First-principles data

trigonal RhAuSn2 in P-3m1, No. 164 by r2SCAN → mean atomic volume 20.6 Å³/atom
trigonal Ti2CoCuSn2 in P3m1, No. 156 by PBEsol → mean atomic volume 16.4 Å³/atom
tetragonal TaVS5 in I4mm, No. 107, at 1.5 GPa by PBE → mean atomic volume 31.0 Å³/atom
hexagonal HfPt6Si6 in P6/mmm, No. 191, at 10 GPa by SCAN → mean atomic volume 14.3 Å³/atom
InGaTe2 in I222, +2.4% biaxial strain in the (001) plane by PET-MAD-S 1.6 (machine-learned potential) → mean atomic volume 31.8 Å³/atom
NiAl in Pnma by PET-OMat-S (machine-learned potential) → mean atomic volume 12.2 Å³/atom; vs experimental value: NiAl (Pm-3m): volume 11.96 Å³/atom (diffraction)
tetragonal LiOH in P4/nmm, No. 129, -2% biaxial strain in the (001) plane by r2SCAN+D3(BJ) → mean atomic volume 8.0 Å³/atom; vs experimental value: unstrained LiOH (P4/nmm): volume 9.08 Å³/atom (diffraction)
rhombohedral ordered In0.5Ga0.5Se0.5Te0.5 in R3m, No. 160, -3% biaxial strain in the (0001) plane by SevenNet-0+D3(BJ) (machine-learned potential) → mean atomic volume 28.2 Å³/atom
rhombohedral ordered Sr2Hg0.5Cd0.5Ge in R-3m, No. 166, -3% biaxial strain in the (11-20) plane by PBE → mean atomic volume 30.0 Å³/atom
Sn3SeTe2 in P-3m1 by r2SCAN → mean atomic volume 30.6 Å³/atom
fcc Sn, +1.2% uniaxial strain along [111] by LDA (remark: doubtful: the k-mesh, or the interpolation on it, may be too coarse) → mean atomic volume 25.9 Å³/atom; vs experimental value: unstrained Sn (I41/amd): volume 27.05 Å³/atom (diffraction)
YNi2Al3 in P6/mmm, -4.5% biaxial strain in the (11-20) plane by PET-OMat-S (machine-learned potential) → mean atomic volume 15.1 Å³/atom
monoclinic Ge2Si in C2/m, No. 12, +1% biaxial strain in the (010) plane by PBEsol → mean atomic volume 22.3 Å³/atom
ScAl3N4 in Cc by PBE → mean atomic volume 11.6 Å³/atom
hexagonal Eu2AgCuSb2 in P-6m2, No. 187 by MACE-MPA-0 (machine-learned potential) → mean atomic volume 26.0 Å³/atom
hexagonal ScN in P63/mmc, No. 194, +1.5% biaxial strain in the (0001) plane by LDA → mean atomic volume 13.1 Å³/atom; vs experimental value: unstrained ScN (Fm-3m): volume 11.46 Å³/atom (diffraction)